First-principles data

Y₂InC (P6₃/mmc) by r2SCAN+SOC => average volume per atom 23.0 Å³ per atom
Nb3In (P63/mmc) by PBEsol => average volume per atom 18.3 Å³ per atom; vs measured: Nb3In (Pm-3n): volume 18.64 Å³/atom (diffraction)
Ni₂GeSe₄ (Fd3̄m) by PBEsol => average volume per atom 19.3 Å³ per atom
Ti3Co3IrAl (C2221) by r2SCAN => average volume per atom 13.4 Å³ per atom
Nb (Im-3m), -1% uniaxial strain along [001] by GFN1-xTB (tight binding) => average volume per atom 19.1 Å³ per atom; vs measured: unstrained Nb (Im-3m): volume 17.98 Å³/atom (diffraction)
HfPt₂S₂Se₄ (P3m1), at 1.5 GPa by rev-vdW-DF2 => average volume per atom 20.8 Å³ per atom
MoZrCSi (R3m), at 3 GPa by MACE-MPA-0 (machine-learned potential) (remark: doubtful: it relaxed to a cell whose proportions differ from the given one's by over 8%) => average volume per atom 14.1 Å³ per atom
Ti₂W₃Ni (C2), at 8 GPa by HSE06 => average volume per atom 14.8 Å³ per atom
ZrSnPtS6 (P3m1), +1% biaxial strain in the (0001) plane by rev-vdW-DF2 => average volume per atom 21.4 Å³ per atom
Ni5Ga3 (Cmmm) by LDA => average volume per atom 11.1 Å³ per atom; vs measured: volume 11.92 Å³/atom (diffraction)
Pt5CuP (P4/mmm), +0.75% biaxial strain in the (001) plane by PET-MAD-S 1.6 (machine-learned potential) => average volume per atom 14.9 Å³ per atom
ScNb₃C₂P₂ (P3m1), +0.5% uniaxial strain along [1-100] by HISS => average volume per atom 13.7 Å³ per atom
HfPt₃S₄Se₄ (P3m1), at 1 GPa by rev-vdW-DF2 => average volume per atom 20.2 Å³ per atom
SrSbAsO6 (P-31m) by PBEsol => average volume per atom 13.6 Å³ per atom
Sr₄AuHg₃ (Pmm2) by HSE06 => average volume per atom 33.5 Å³ per atom
HfIr₇ (Fm3̄m) by HSE06 => average volume per atom 14.6 Å³ per atom
stannite Cu2ZnSiS4 (I-42m) by HSE06 => average volume per atom 18.3 Å³ per atom; vs measured: Cu2ZnSiS4 (Pmn21): volume 18.26 Å³/atom (296 K, diffraction)
BaLaTi₂N₅ (P4/mmm), +1.5% uniaxial strain along [001] by WC => average volume per atom 14.1 Å³ per atom
YFeB (P4/nmm), at 8 GPa by rMS-RPBEl (remark: doubtful: it relaxed to a cell whose proportions differ from the given one's by over 8%) => average volume per atom 14.7 Å³ per atom
Al8P5As3 (Pm) by SOGGA11 => average volume per atom 21.2 Å³ per atom
PtAl₃ (P6₃/mmc) by HSE06 => average volume per atom 15.8 Å³ per atom
MgNi2Al (Fm-3m) by PBEsol => average volume per atom 12.5 Å³ per atom
HfZrAg (I4mm) by PBEsol => average volume per atom 20.2 Å³ per atom
LiSb₃O₄Br₂ (Amm2) by r2SCAN+D4 => average volume per atom 17.3 Å³ per atom